DFT results

As measured, unstrained Ti5Ga4 (P63/mcm) has a volume of 16.21 Å³/atom (diffraction). Ti5Ga4 in P63/mcm (+1% uniaxial strain along [0001]) was studied in MACE-MPA-0 (machine-learned potential), where its V/N equals 16.2 Å3/atom.